{"compound": "KTaO3", "space_group": "Pm-3m", "observed": "band gap = 3.4 eV", "method": "DFT-HSE06", "theoretical band gap [eV]": 3.58}
{"compound": "niobium arsenide", "space_group": "I4₁md", "system": "+1.2% (100) biaxial strain", "method": "PET-MAD-S 1.6 (machine-learned potential)", "lowest optical phonon at the zone centre (negative if imaginary) [cm⁻¹]": 141.0}
{"compound": "Bi₃Sr₆I₂Br", "space_group": "C2/m", "method": "HISS", "hole mass (harmonic mean over directions) [m_e]": 0.429, "shear modulus (Hill average) [GPa]": 12.68, "Young's modulus (Hill average) [GPa]": 31.97, "highest zone-centre vibration of the computed cell [cm⁻¹]": 135.3, "energy of mixing from Sr2BiI and Sr2BiBr in the R-3m structure [meV/atom]": 3.949, "Poisson's ratio (Hill average)": 0.260}
{"compound": "ZnBeSe₂", "space_group": "Pmc2₁", "method": "M06", "theoretical band gap [eV]": 4.29}
{"compound": "Pt₄HfSe₉Te", "space_group": "P3m1", "method": "GFN1-xTB (tight binding)", "remark": "doubtful: it relaxed to a cell whose proportions differ from the given one's by over 8%", "volume [Å³ per atom]": 20.0}
{"compound": "GaYO₂Se", "space_group": "P4mm", "method": "AM05", "remark": "doubtful", "mean electronic relative permittivity": 5.646, "long-wavelength refractive index (mean over directions)": 2.376}
{"compound": "Si₃C₂", "space_group": "Cm", "system": "+1.6% (001) biaxial strain", "method": "PET-OMAD-S (machine-learned potential)", "volume [Å³ per atom]": 12.0}
{"compound": "Al₄YLi", "space_group": "P3̄m1", "method": "DFT-PBEsol", "density of states within about 0.4 eV of the Fermi level [states/eV per atom]": 0.424, "shear modulus (Hill average) [GPa]": 39.76, "Young's modulus (Hill average) [GPa]": 99.18, "elastic constant C11 [GPa]": 135.6, "elastic constant C12 [GPa]": 36.55, "elastic constant C13 [GPa]": 32.64}
{"compound": "β-CuPd", "method": "DFT (LDA)", "density of states within about 0.2 eV of the Fermi level [states/eV per atom]": 1.040, "mean Fermi velocity [10⁵ m/s]": 3.019}
{"compound": "SnAg₂MgS₄", "space_group": "P4̄2m", "system": "biaxially strained by -3% in the (001) plane, cell otherwise fixed", "method": "DFT-HSE06", "mean distance to the nearest neighbour [Å]": 2.421, "shortest distance from S to its first shell of neighbours [Å]": 2.387, "longest distance from S to its first shell of neighbours [Å]": 2.514}
{"compound": "bismuth oxysulfide", "space_group": "Pnnm", "system": "under uniaxial strain of -0.5% in the [001] direction", "method": "DFT-r2SCAN", "energy relative to the unstrained cell [meV/atom]": 0.179, "uniaxial stress, positive in tension [GPa]": -0.644}
{"compound": "ZrHf₃Y₄Sb₄", "space_group": "C2/m", "method": "DFT-r2SCAN", "remark": "without LO-TO splitting", "highest zone-center phonon [cm⁻¹]": 210}
{"compound": "Pd₅TiP", "space_group": "P4/mmm", "method": "DFT-PBEsol", "density of states within about 0.2 eV of the Fermi level [states/eV per atom]": 0.584, "shear modulus (Hill average) [GPa]": 67.57, "Young's modulus (Hill average) [GPa]": 182.1, "elastic constant C11 [GPa]": 262.9, "elastic constant C12 [GPa]": 186.2, "elastic constant C13 [GPa]": 149.8}
{"compound": "SnCu₂Br₆", "space_group": "R3̄", "system": "under an applied pressure of 2 GPa", "method": "vdW-DF2", "lowest optical phonon at the zone centre (negative if imaginary) [cm⁻¹]": 49.15}
{"compound": "Al₃GaInAs₅", "space_group": "Imm2", "method": "PET-OMAD-S (machine-learned potential)", "elastic Debye temperature [K]": 312.0}
{"compound": "InAu₂Pt", "space_group": "P4/mmm", "method": "DFT (LDA)", "theoretical band gap [eV]": 0.00}
{"compound": "POF", "space_group": "P1", "method": "DD-RSH-CAM", "theoretical band gap [eV]": 7.91}
{"compound": "In2GaAlAs3P", "space_group": "Cm", "system": "-1% biaxial strain in the (001) plane", "method": "MACE-MPA-0+D3(BJ) (machine-learned potential)", "volume [Å³ per atom]": 24.7}
{"compound": "Li2MgGeTe4", "space_group": "I-4", "system": "+1% biaxial strain in the (001) plane", "method": "DFT-r2SCAN", "lattice constant a [Å]": 6.527, "lattice constant c [Å]": 11.91, "density [g/cm³]": 4.066, "mean distance to the nearest neighbour [Å]": 2.675, "shortest distance from Te to its first shell of neighbours [Å]": 2.601, "longest distance from Te to its first shell of neighbours [Å]": 2.871}
{"compound": "ZnLa", "space_group": "Imma", "observed": "ZnLa (Pm-3m): formation enthalpy = -60 kJ/mol (give or take 0.053, at 298 K, by solution calorimetry in tin)", "method": "optB88-vdW", "formation energy [eV per atom]": -0.30}
{"compound": "Cs₂H₂S", "space_group": "C2/c", "method": "DFT (LDA)", "theoretical smallest direct gap [eV]": 3.156}
{"compound": "manganese(II) oxide", "space_group": "Cmc2₁", "system": "-2% (001) biaxial strain", "method": "DFT-HSE06", "magnetic moment [μB per atom]": 0.00}
{"compound": "TiZr₂Mg₃N₆", "space_group": "C2/m", "method": "DFT-r2SCAN", "volume [Å³ per atom]": 10.9}
{"compound": "ordered Cs₂S₀.₅Se₀.₅", "space_group": "P4/mmm", "method": "PET-OMat-S (machine-learned potential)", "shear modulus (Hill average) [GPa]": 5.74, "Young's modulus (Hill average) [GPa]": 14.99, "elastic constant C11 [GPa]": 19.32, "elastic constant C12 [GPa]": 11.44, "elastic constant C13 [GPa]": 7.58, "elastic constant C33 [GPa]": 24.47}
{"compound": "Zr2P", "space_group": "P4/nmm", "method": "DFT-PBEsol", "density of states within about 0.4 eV of the Fermi level [states/eV per atom]": 0.584, "highest zone-centre vibration of the computed cell [cm⁻¹]": 335.1}
{"compound": "Rb2MgCdAs2", "space_group": "P-4m2", "method": "PBEsol+SOC", "remark": "doubtful: the gap is so narrow that the bands may be inverted", "hole mass (harmonic mean over directions) [m_e]": 0.439}
{"compound": "zirconium germanate", "space_group": "Cmmm", "method": "DFT (LDA)", "transverse speed of sound in a polycrystal [km/s]": 4.392, "elastic Debye temperature [K]": 658.6}
{"compound": "Ga₄ZnMgO₈", "space_group": "F4̄3m", "method": "PET-OMat-S (machine-learned potential)", "volume [Å³ per atom]": 10.8}
{"compound": "copper scandium oxide", "space_group": "C2/m", "observed": "CuScO2 (phase not stated): band gap = 3.5 eV", "method": "DFT-HSE06", "theoretical band gap [eV]": 3.63}
{"compound": "SrCuSn", "space_group": "P63/mmc", "method": "optB88-vdW", "density of states within about 0.2 eV of the Fermi level [states/eV per atom]": 0.964, "shear modulus (Hill average) [GPa]": 17.96, "Young's modulus (Hill average) [GPa]": 47.09, "elastic constant C11 [GPa]": 80.06, "elastic constant C12 [GPa]": 39.26, "elastic constant C13 [GPa]": 33.16}
{"compound": "HfBa₂Se₄", "space_group": "I4/mmm", "system": "biaxially strained by +1.5% in the (001) plane, cell otherwise fixed", "method": "DD-RSH-CAM", "theoretical band gap [eV]": 1.40}
{"compound": "ordered Mg₀.₇₅Zn₀.₂₅O", "space_group": "Pm3̄m", "method": "PET-OMat-S+D3(BJ) (machine-learned potential)", "mean lattice thermal conductivity at 300 K [W/(m K)]": 21.48, "mean lattice thermal conductivity at 300 K with a single isotope of each element [W/(m K)]": 22.51}